[HSE06] TiPtGe (Pnma), on the lattice of TiNiGe: calculated E_gap = 0.00 eV
[PBEsol+SOC] GaAl3P3As (P3m1): calculated E_gap = 1.33 eV
[HSEsol] V4TeSe (Imma): calculated E_gap = 0.00 eV
[DD-r2SCANH] BaCaF2Br2 (P4mm): calculated E_gap = 7.15 eV
[OFR2] MnIn (Pm-3m) (remark: not the ground state): calculated E_gap = 0.00 eV
[LDA+SOC] Ti4Fe (I4/m), at 6 GPa: calculated E_gap = 0.00 eV
[r2SCAN+rVV10] Zr2RhNiCu2Al2 (P-4m2): calculated E_gap = 0.00 eV
[vdW-DF-cx] BrOP (P4/nmm, no. 129): calculated E_gap = 0.77 eV
[LDA] La2CuO2 (I4/mmm), on the lattice of La2ZnO2: calculated E_gap = 0.00 eV
[PBEsol+DMFT] cobalt monogermanide (CoGe) (P6/mmm, no. 191): calculated E_gap = 0.00 eV; vs observed: CoGe (P213): band gap 0 eV (metallic, no gap)
[r2SCAN+D3(BJ)] MgMoN2 (P63/mmc), +3% biaxial strain in the (10-10) plane: calculated E_gap = 0.96 eV
[HSE06] Na₂PSe₄Tl (I4̄2m, no. 121), pressurized to 6 GPa: calculated E_gap = 2.57 eV